Calculated properties

Zr4N4AtI3 (#25) by HSE06+D3(BJ) (remark: doubtful: it includes the strain energy of another functional's geometry) => relative energy E_rel (reference: Fmm2 ordering) 0.360 meV atom⁻¹
ZnCoC4N4Se4 (#82) by DFT (LDA) (remark: doubtful: it includes the strain energy of another functional's geometry) => heat of formation 0.29 eV per atom
AuTaF6 (#132) by DFT-PBEsol => heat of formation -2.43 eV per atom
Ru5CoNi2 (#139), 16 GPa by DFT-r2SCAN => atomic volume 12.0 Å3/atom
Ta2MnIr2NiZn2 (#115) by DFT-r2SCAN => atomic volume 14.1 Å3/atom
SrTaO2 (#12) by DFT-PBEsol (remark: doubtful: it relaxed to a cell whose proportions differ from the given one's by over 8%) => electronic density of states near the Fermi level (within about 0.2 eV) 0.494 states/eV per atom, avg. Fermi velocity vF 4.702 10⁵ m/s
Pt2PbGe2 (#194) by PET-MAD-S 1.6 (machine-learned potential) => arithmetic mean of the Voigt and Reuss shear moduli 33.99 GPa, E_VRH 92.02 GPa, C11 144.8 GPa, C12 84.75 GPa, C13 79.39 GPa, C33 168.4 GPa
tetraindium triselenide (#58) by DFT-r2SCAN => heat of formation -0.56 eV per atom
Sc4IrAg2Zn (#166) by PET-OMAD-S (machine-learned potential) => heat of formation -0.53 eV per atom
Rb2FeSe2 (Ibam) by DFT-PBEsol => softest optical mode frequency at q = 0 (negative if unstable) 52.63 1/cm
Cd4Hg3S6Se (#160) by PET-MAD-S 1.6 (machine-learned potential) => atomic volume 26.2 Å3/atom
InCuGaF6 (#149) by DFT-r2SCAN (remark: doubtful: a missing or small moment may come from starting with too little spin, or none) => electronic density of states near the Fermi level (within about 0.2 eV) 0.383 states/eV per atom
Cd3Y2O6 (#160) by DFT-r2SCAN => mh* (harmonic average over directions) 0.886 m₀
In5SbTe9 (#157) by rev-vdW-DF2 => heat of formation -0.22 eV per atom
Li4HF3 (Pm-3m) by WC => mh* (harmonic average over directions) 2.109 m₀, arithmetic mean of the Voigt and Reuss shear moduli 51.46 GPa, E_VRH 120.9 GPa, C11 117.8 GPa, C12 34.04 GPa
ferrous sulfide (#187) by DFT (LDA) (remark: not the ground state) => atomic volume 12.1 Å3/atom; vs expt.: FeS (P-62c): volume 15.10 Å³/atom (diffraction)
K2InAsI6 (R3) by revM06 => calculated band gap 2.25 eV
full-Heusler ZrCo2Ga (Fm-3m), -1% biaxial strain in the (001) plane by PBEsol+SOC => net magnetic moment μ 0.24 μ_B/atom
Nb3TeI7 (#156), -1.6% axial strain in the [11-20] direction by rev-vdW-DF2 (remark: doubtful) => mh* (harmonic average over directions) 1.935 m₀
Si5Se5S (Cm), on the lattice of Ge5Se5S by DFT-HSE06 => electronic density of states near the Fermi level (within about 0.4 eV) 0.275 states/eV per atom
NbW2Mo4 (#12), -0.8% axial strain in the [001] direction by DFT-PBEsol => electronic density of states near the Fermi level (within about 0.2 eV) 0.489 states/eV per atom, uniaxial stress (tension positive) -2.554 GPa
CI3F (#62), 4.5 GPa by r2SCAN+D3(BJ) (remark: doubtful) => effective mass of electrons 1.24 m₀
Sr3CoZnO6 (R-3c), spins ferromagnetic by DFT-PBEsol => electronic density of states near the Fermi level (within about 0.4 eV) 0.356 states/eV per atom, degree of spin polarisation around EF -76.28 %, maximum atom-resolved spin moment 0.727 μ_B
Nb2Co2GeTi (#26) by DFT-r2SCAN => density ρ 8.109 g/cc, average distance from each atom to its closest neighbor 2.454 Å, unit-cell edge length a 3.744 Å, unit cell dimension b 7.250 Å, unit-cell parameter c 6.399 Å, ⟨dNN⟩ (Ti site, 9-fold coordination) 2.577 Å